Calculated properties

BEEF-vdW predicts that BaCdIrZn6 in P3m1 has a density of states within about 0.2 eV of the Fermi level of 0.434 states/eV per atom.
hybrid DFT (HSE06) predicts that tetragonal Sr₂Au₄AgSn₃ in #115 (ε_biax = +1% in the (001) plane) has a density of states within about 0.2 eV of the Fermi level of 0.299 states/eV per atom, an energy relative to the unstrained cell of 0.808 meV/atom and a mean in-plane stress, positive in tension of 0.581 GPa.
hybrid DFT (HSE06) predicts that orthorhombic MoAgPt in #65 has a density of states within about 0.2 eV of the Fermi level of 0.564 states/eV per atom, a shear modulus (Hill average) of 74.87 GPa, a Young's modulus (Hill average) of 199.0 GPa, a Poisson's ratio (Hill average) of 0.329, a longitudinal speed of sound in a polycrystal of 4.575 km/s and a transverse speed of sound in a polycrystal of 2.309 km/s.
PBEsol+D3(BJ) gives rhombohedral As (under 0.5 GPa) a density of states within about 0.2 eV of the Fermi level of 0.091 states/eV per atom.
WC predicts that rock-salt NpN has a density of states within about 0.2 eV of the Fermi level of 1.955 states/eV per atom, a mean Fermi velocity of 1.695 10⁵ m/s, a spin polarisation near the Fermi level of 69.84 % and a largest spin moment on one atom of 2.613 μB. Experiment gives it an ordered moment of 1.4 μB (for Np).
MGGAC predicts that orthorhombic Ta₇In in #65 (under 3 GPa) has a density of states within about 0.2 eV of the Fermi level of 0.739 states/eV per atom.
TM gives orthorhombic W₃Nb₃Pt₂ in #25 a density of states within about 0.2 eV of the Fermi level of 1.199 states/eV per atom.
DFT (LDA) gives monoclinic KOsOCl₄ in #12 (under uniaxial strain of +1.6% in the [010] direction) a density of states within about 0.2 eV of the Fermi level of 0.922 states/eV per atom and a largest spin moment on one atom of 0.006 μB.
r2SCAN+SOC predicts that cubic Y₂Ir₆B in #225 (ε_biax = +2% in the (001) plane) has a density of states within about 0.2 eV of the Fermi level of 0.507 states/eV per atom, an energy relative to the unstrained cell of 14.07 meV/atom and a mean in-plane stress, positive in tension of 7.136 GPa.
DFT (r2SCAN) gives rhombohedral KAgCl₃ in #167 (under biaxial strain of +1.6% in the (0001) plane, other dimensions fixed) a density of states within about 0.2 eV of the Fermi level of 0.278 states/eV per atom, an energy relative to the unstrained cell of 2.870 meV/atom and a mean in-plane stress, positive in tension of 1.277 GPa.
LDA+SOC gives hexagonal WGe₂ in #180 a density of states within about 0.2 eV of the Fermi level of 0.348 states/eV per atom.
AM05 predicts that orthorhombic TaRh₂B₄ in #71 has a density of states within about 0.2 eV of the Fermi level of 0.212 states/eV per atom.
WC predicts that Ti6AuIn in Pm-3 (at 1.5 GPa) (remark: doubtful: the average over energy may be far from the value at the Fermi level itself, and can even change the other way) has a density of states within about 0.2 eV of the Fermi level of 1.025 states/eV per atom.
MS2 gives monoclinic Zr₄FeNiSb₂ in #6 (lattice fixed to that of Zr₄FeNiAs₂) a density of states within about 0.2 eV of the Fermi level of 0.752 states/eV per atom.
DFT (PBEsol) gives Ta3Sn in Pm-3n (at 6 GPa) a density of states within about 0.2 eV of the Fermi level of 1.147 states/eV per atom.
DFT (PBEsol) gives orthorhombic SrMg₂Cu in #63 (remark: doubtful: the k-mesh, or the interpolation on it, may be too coarse) a density of states within about 0.2 eV of the Fermi level of 0.554 states/eV per atom.
DFT (LDA) gives Ni3Sn in Fm-3m (at 16 GPa) a density of states within about 0.2 eV of the Fermi level of 0.631 states/eV per atom and a mean Fermi velocity of 5.059 10⁵ m/s.
rSCAN gives rhombohedral V₃Cr₂C₂N₃ in #160 (remark: doubtful: the average over energy may be far from the value at the Fermi level itself, and can even change the other way) a density of states within about 0.2 eV of the Fermi level of 0.586 states/eV per atom.
hybrid DFT (HSE06) predicts that trigonal W₂CoPt₂Si₄ in #156 has a density of states within about 0.2 eV of the Fermi level of 0.363 states/eV per atom.
BLYP predicts that tetragonal Ir₃RuCu₂ in #99 has a density of states within about 0.2 eV of the Fermi level of 0.839 states/eV per atom.
WC predicts that hexagonal close-packed Ni (ε = +3% along [0001], all other strain components zero) has a density of states within about 0.2 eV of the Fermi level of 1.950 states/eV per atom, a mean Fermi velocity of 2.227 10⁵ m/s, a spin polarisation near the Fermi level of -82.25 % and a largest spin moment on one atom of 0.665 μB. When unstrained Ni (Fm-3m) is measured, the ordered moment is 0.6 μB (for Ni, reduced to saturation at 0 K).
DFT (PBEsol) gives monoclinic FeCoNi₂B₄ in #6 (ε = +3% along [100], all other strain components zero) a density of states within about 0.2 eV of the Fermi level of 0.463 states/eV per atom, an energy relative to the unstrained cell of 10.42 meV/atom and a uniaxial stress, positive in tension of 13.82 GPa.
optB88-vdW gives V3Co in Pm-3n a density of states within about 0.2 eV of the Fermi level of 0.826 states/eV per atom.
DFT (PBEsol) predicts that monoclinic Sc₄AsS₄ in #12 has a density of states within about 0.2 eV of the Fermi level of 0.247 states/eV per atom, a shear modulus (Hill average) of 50.25 GPa, a Young's modulus (Hill average) of 122.8 GPa, a Poisson's ratio (Hill average) of 0.222, a longitudinal speed of sound in a polycrystal of 6.252 km/s and a transverse speed of sound in a polycrystal of 3.738 km/s.
DFT (r2SCAN) gives Zr2VNiGe2 in P-4m2 a density of states within about 0.2 eV of the Fermi level of 0.592 states/eV per atom, a spin polarisation near the Fermi level of 15.64 % and a largest spin moment on one atom of 1.374 μB.
DFT (PBEsol) predicts that Co3Ge in Cmcm (no spin) has a density of states within about 0.2 eV of the Fermi level of 2.125 states/eV per atom and an energy relative to the ferromagnetic start of 104.0 meV per Co atom.
DFT (PBEsol) predicts that CuZnAs in P63mc (-3% biaxial strain in the (11-20) plane) has a density of states within about 0.2 eV of the Fermi level of 0.084 states/eV per atom, an energy relative to the unstrained cell of 13.64 meV/atom and a mean in-plane stress, positive in tension of -4.386 GPa.
MS-B86bl predicts that orthorhombic NiPtSe₂ in #58 has a density of states within about 0.2 eV of the Fermi level of 0.479 states/eV per atom.
MGGAC gives Ti4IrCo in P4/mmm (+3.6% shear strain between [100] and [001]) a density of states within about 0.2 eV of the Fermi level of 0.524 states/eV per atom and a spin polarisation near the Fermi level of 5.09 %.
DFT (r2SCAN) predicts that rhombohedral PbSi₈C in #160 (remark: doubtful) has a density of states within about 0.2 eV of the Fermi level of 0.105 states/eV per atom.
hybrid DFT (HSE06) gives cubic LiPtNiGa in #216 a density of states within about 0.2 eV of the Fermi level of 0.322 states/eV per atom and a mean Fermi velocity of 8.668 10⁵ m/s.
DFT (r2SCAN) gives hexagonal PdPtGe in #186 (ε_biax = -1.2% in the (0001) plane) a density of states within about 0.2 eV of the Fermi level of 0.303 states/eV per atom, an energy relative to the unstrained cell of 2.732 meV/atom and a mean in-plane stress, positive in tension of -2.356 GPa.